First-principles data

| Compound | Space group | Case | Theory | Remark | Result | expt. |
|---|---|---|---|---|---|---|
| hexagonal-diamond Ge | P6₃/mmc, no. 194 | -1.5% uniaxial strain along [11-20] | GGA-PBEsol | - | average volume per atom 22.6 Å^3/atom | unstrained Ge (Fd-3m): volume 22.63 Å³/atom (298 K, diffraction) |
| monoclinic Ni3 Ru1 Si4 | Pm, no. 6 | - | GGA-PBEsol | - | average volume per atom 12.2 Å^3/atom | - |
| tetragonal B2 Co1 Ni1 | P4/mmm, no. 123 | - | DFT-LDA | - | calculated bandgap energy 0.00 eV | - |
| cubic Au1 Cu2 In1 | F-43m, no. 216 | - | GGA-PBE | - | near-Fermi-level density of states (DOS, window half-width ≈ 0.2 eV) 0.278 states/eV per atom; average Fermi velocity 12.56 10⁵ m/s | - |
| RuTa3O8 | Cm | at 6 GPa | r2SCAN meta-GGA | - | average volume per atom 12.6 Å^3/atom | - |
| rock-salt LiCl | Fm-3m | - | r2SCAN meta-GGA | doubtful; without LO-TO splitting | highest phonon wavenumber at q = 0 (without LO–TO splitting) 211 cm-1 | LiCl (Fm-3m): highest zone-centre phonon 201 cm⁻¹ (film, far-infrared transmission) |
| orthorhombic Cd2 In1 N1 | Cmcm, no. 63 | - | revPBE | - | near-Fermi-level density of states (DOS, window half-width ≈ 0.2 eV) 0.258 states/eV per atom | - |
| hexagonal In2 N4 Ti1 Zn1 | P-6m2, no. 187 | - | DFT-LDA | - | orientationally averaged effective hole mass (harmonic average) 0.981 m0 | - |
| tetragonal O4 Sn3 Zn1 | P4mm, no. 99 | - | optB88-vdW | - | average volume per atom 19.0 Å^3/atom | - |
| hexagonal Al1 Bi2 Cu12 Zn1 | P-6m2, no. 187 | - | r2SCAN meta-GGA | - | near-Fermi-level density of states (DOS, window half-width ≈ 0.4 eV) 0.300 states/eV per atom | - |
| K2YTe2F | Cmmm | - | GGA-PBE | - | calculated smallest direct gap 1.447 eV | - |
| orthorhombic O6 Pb2 Ti1 Zr1 | Imm2, no. 44 | - | LAK | - | orientationally averaged effective hole mass (harmonic average) 0.584 m0 | - |
| trigonal Ga4 N3 Sb1 | P3m1, no. 156 | at 2 GPa | LAK | - | calculated bandgap energy 0.00 eV | - |
| TiPS4 | - | sheet, on the lattice of CrPS4 | GGA-PBEsol | - | E_vac − E_F 4.90 eV | - |
| rhombohedral Pb3 Si3 Sn2 | R3m, no. 160 | +2% biaxial strain in the (0001) plane, other dimensions held | GGA-PBE | - | mean nearest-neighbor separation 2.745 Å; shortest Pb nearest-neighbour distance 2.730 Å; maximum first-shell Pb–neighbour separation r_max 2.992 Å | - |
| cubic Ba3 Ca1 Cl8 | Pm-3m, no. 221 | - | PET-MAD-S 1.6+D3(BJ) (machine-learned potential) | - | polycrystalline longitudinal elastic wave velocity v_l 4.004 km s⁻¹; polycrystalline transverse sound velocity 1.930 km s⁻¹; θ_D^el 207.1 K | - |
| cubic C4 Si1 Sn3 | P-43m, no. 215 | - | PET-OMAD-S (machine-learned potential) | - | incompressibility 148 GPa | - |
| orthorhombic O5 Sn1 W1 | Amm2, no. 38 | - | GGA-PBE | doubtful: the gap is so narrow that the bands may be crossed or inverted | calculated bandgap energy 0.12 eV | - |
| monoclinic Ga4 In4 S1 Se7 | Pm, no. 6 | - | r2SCAN+D3(BJ) | - | effective mass of electrons 0.15 m0 | - |
| Al1 N1 | - | -1.6% biaxial strain in the (0001) plane | AM05 | - | E_strained − E_unstrained 7.869 meV/atom; average in-plane stress (σ_xx + σ_yy)/2 (tensile > 0) -7.668 GPa | - |
| monoclinic Al2 In1 N6 Y3 | Cm, no. 8 | - | PET-MAD-S 1.6 (machine-learned potential) | without LO-TO splitting | highest phonon wavenumber at q = 0 (without LO–TO splitting) 812 cm-1 | - |
| orthorhombic Mo1 Se6 Te2 W3 | Pmm2, no. 25 | - | PBE+D3(BJ) | - | average volume per atom 21.0 Å^3/atom | - |
| spinel In₂CdSe₄ | - | on the lattice of Lu2CdSe4 | GGA-PBEsol | - | mean nearest-neighbor separation 2.692 Å; avg. NN distance at the In site (6 neighbors) 2.759 Å | - |
| Ge1 Sb2 Te4 | - | ultrathin sheet, +1% uniaxial strain along a shortest lattice vector | HSE06@PBE | - | VBM depth below vacuum 5.16 eV | - |
| orthorhombic Al1 Ga1 In1 P3 | Imm2, no. 44 | +2% biaxial strain in the (001) plane | GGA-PBE | - | effective mass of electrons 0.11 m0 | - |
| CoNiAu2Sn4 | C2/m | -1.5% biaxial strain in the (001) plane | r2SCAN meta-GGA | - | lattice parameter a 12.55 Å; b-axis length 4.059 Å; c-axis length 7.215 Å; density ρ 10.67 g/cm3; mean nearest-neighbor separation 2.595 Å; shortest Co nearest-neighbour distance 2.584 Å | - |
| rhombohedral N3 Nb2 Ta1 | R32, no. 155 | -3% biaxial strain in the (0001) plane, other dimensions held | GGA-PBEsol | without LO-TO splitting | highest phonon wavenumber at q = 0 (without LO–TO splitting) 631 cm-1 | - |
| Ga1 Te1 | - | ultrathin sheet, -1% biaxial strain in its plane | GGA-PBEsol | - | effective mass of electrons 0.27 m0 | - |
| tetragonal Cu1 La1 O4 Sr1 | I4mm, no. 107 | -1.5% biaxial strain in the (001) plane | GGA-PBEsol | - | average volume per atom 12.7 Å^3/atom | - |
| monoclinic Nb2 S8 Ti1 V1 | Cm, no. 8 | - | GGA-PBEsol | - | shortest Ti nearest-neighbour distance 2.243 Å; maximum first-shell Ti–neighbour separation r_max 2.550 Å | - |
| BaNiZn | Pnma | - | GGA-PBE | - | average volume per atom 24.4 Å^3/atom | - |
| trigonal C1 N1 Ru2 Ti4 | P-3m1, no. 164 | - | r2SCAN meta-GGA | - | ΔH_f -0.95 eV atom⁻¹ | - |